PET-OMAD-S (machine-learned potential) predicts that rock-salt ScP (Fm-3m) has a bulk modulus B<sub>0</sub> of 99 GPa. DFT (r2SCAN) gives SnC (Fm-3m) a bulk modulus B<sub>0</sub> of 149 GPa. DFT (r2SCAN) gives CoAs (Pnma) a bulk modulus B<sub>0</sub> of 171 GPa. When it is measured, the bulk modulus is 123 GPa (MnP-type orthorhombic, high-pressure diffraction). CHGNet 0.3.0 (machine-learned potential) predicts that La<sub>2</sub>MnAlO<sub>6</sub> (lanthanum manganese aluminum oxide) (P4/mmm) has a bulk modulus B<sub>0</sub> of 183 GPa. PET-OMAD-S (machine-learned potential) predicts that In<sub>2</sub>BSb<sub>3</sub> (I-4m2) has a bulk modulus B<sub>0</sub> of 55 GPa. PET-OMat-S (machine-learned potential) predicts that ordered Hf<sub>0.6</sub>Zr<sub>0.4</sub>C (C2/m) has a bulk modulus B<sub>0</sub> of 230 GPa. MACE-MPA-0 (machine-learned potential) predicts that the Li-Co-Cu-In compound Li<sub>4</sub>CoCuIn<sub>2</sub> (R3m) has a bulk modulus B<sub>0</sub> of 47 GPa. EAM (force field) gives the Co-Pt-Pd compound Co<sub>3</sub>Pt<sub>2</sub>Pd (P4/mmm) a bulk modulus B<sub>0</sub> of 218 GPa.